Computed values

## C₃₀H₃₄O₈ in C2
r²SCAN+rVV10 results
volume: 8 Å³/atom

## Nd3Ti4O12 in Pnma
r²SCAN+U results
volume: 12 Å³/atom

## Co₂Ni₅V in Fmm2
DFT (r2SCAN) results
volume: 11 Å³/atom

## BePdSi₂Th in I4̄m2
DFT (r2SCAN) results
volume: 17 Å³/atom

## ordered Hf₀.₅Ti₀.₅Sb₀.₅As₀.₅ in P6̄m2
DFT (r2SCAN) results
volume: 20 Å³/atom

## O₇Pd₂Tl₂ in Fd3̄m
DFT (r2SCAN) results
volume: 12 Å³/atom

## Cl₆CrNi in P3̄1m
r²SCAN+U+rVV10 results
volume: 22 Å³/atom

## MgZn2-type Re₂Sc
DFT (r2SCAN) results
volume: 17 Å³/atom
experimental value: volume = 17.23 Å³/atom (diffraction)